First-principles data

hcp Zn / PBEsol / average volume per atom 14.4 Å³ per atom [measured: volume = 15.21 Å³/atom (diffraction)]
InAl$_2$P$_2$As (space group No. 119) / GFN1-xTB (tight binding) / C44 37.84 GPa
Ca$_2$Bi$_2$O$_5$ (space group No. 14) / PBE / Ca-site bond length averaged over the 5 nearest neighbours 2.451 angstrom
P2Se5 (space group Fdd2), +1.2% biaxial strain in the (100) plane / PBEsol / calculated energy band gap 0.47 eV
Ba2SrZr3O9 (space group Pmm2) / r²SCAN / formation energy from the elements -3.58 eV/atom
NiO (space group No. 131), [100] axis strained uniaxially by +1% / SevenNet-l3i5 (machine-learned potential) / lowest optical phonon frequency at Γ (imaginary shown as negative) 111.1 cm⁻¹
GaAlAs2 (space group P3m1), +0.75% biaxial strain in the (0001) plane / HSE06@PBE / calculated lowest direct band-gap energy E$_{dir}$ 1.444 eV
Mo$_2$Re$_2$S$_7$Se (space group No. 156) / PBE / average DOS within approximately ±0.4 eV of the Fermi level 0.440 states/eV per atom
GeHf$_2$O$_6$ (space group No. 21) / PBEsol / distance from oxygen to the furthest atom in its first coordination sphere 1.931 angstrom
Ca$_3$SiSe (space group No. 74), -3% equibiaxial strain in (001), other strain components zero / HSE06@PBE / calculated energy band gap 0.95 eV
Rb$_2$Na$_2$PBr (space group No. 99) / PBE (remark: without LO-TO splitting) / ω$_{max}$(Γ) 235 cm⁻¹
ordered Ge$_{0.25}$Si$_{0.75}$O$_2$ (space group No. 149) / MACE-MPA-0+D3(BJ) (machine-learned potential) / average volume per atom 16.2 Å³ per atom
In$_3$PAs$_2$ (space group No. 156), ordering with P3m1 symmetry, 33% of pairs unlike / PBEsol / average volume per atom 27.2 Å³ per atom
AlGa$_2$N$_3$ (space group No. 156) / HSE06 / calculated lowest direct band-gap energy E$_{dir}$ 3.427 eV [measured: AlGa2N3 (alloy, P63mc): band gap = 4.09 eV (film, photoluminescence peak)]
Pd (space group No. 225) / PBE / average DOS within approximately ±0.2 eV of the Fermi level 2.256 states/eV per atom / Fermi-surface average of v$_F$ 2.737 10⁵ m/s / Hill-averaged shear modulus G$_H$ 44.32 GPa / Young's modulus (Voigt–Reuss–Hill average) 122.4 GPa / C11 204.5 GPa / C12 154.9 GPa [measured: shear modulus = 48 GPa (fcc, 293 K), Young's modulus = 117 GPa (fcc), C11 = 226.2 GPa (280 K), C12 = 177.1 GPa (single crystal, 293 K, ultrasonic)]
BAlN$_2$ (space group No. 156) / PBE (remark: without LO-TO splitting) / ω$_{max}$(Γ) 1168 cm⁻¹
zinc-blende AlP (space group No. 216), +2.25% biaxial strain parallel to (001) / HSE06 / calculated lowest direct band-gap energy E$_{dir}$ 3.684 eV [measured: unstrained AlP (zincblende, F-43m): smallest direct gap = 3.63 eV (4 K, optical)]
MnRuCo2Pb2 (space group P-3m1) / PET-OMat-S (machine-learned potential) / lowest optical phonon frequency at Γ (imaginary shown as negative) 89.45 cm⁻¹
wurtzite CdSe, [11$\bar{2}$0] axis strained uniaxially by +1.5% / MACE-MPA-0+D3(BJ) (machine-learned potential) / strain energy 0.635 meV per atom / σ$_{uniaxial}$ (tensile > 0) 0.465 GPa
Sr2AlNbO6 (space group P4/mmm) / MACE-MPA-0 (machine-learned potential) (remark: without LO-TO splitting) / ω$_{max}$(Γ) 695 cm⁻¹
Zn4S3Se (space group Pm) / PET-OMat-S (machine-learned potential) / formation energy from the elements -0.78 eV/atom
ordered Ga$_{0.625}$Al$_{0.375}$N (space group No. 8), -2.4% biaxial strain parallel to (001) / LDA / calculated lowest direct band-gap energy E$_{dir}$ 2.641 eV
HfNbS$_4$, nanosheet, in-plane ε$_{xx}$ = ε$_{yy}$ = +1% / PBEsol / average DOS within approximately ±0.2 eV of the Fermi level 0.403 states/eV per atom / strain energy 2.053 meV per atom / mean in-plane 2D stress (positive = tensile) 1.040 N/m
Ge$_2$Si$_3$C$_3$Sn$_2$ (space group No. 160) / SevenNet-0 (machine-learned potential) (remark: without LO-TO splitting) / ω$_{max}$(Γ) 816 cm⁻¹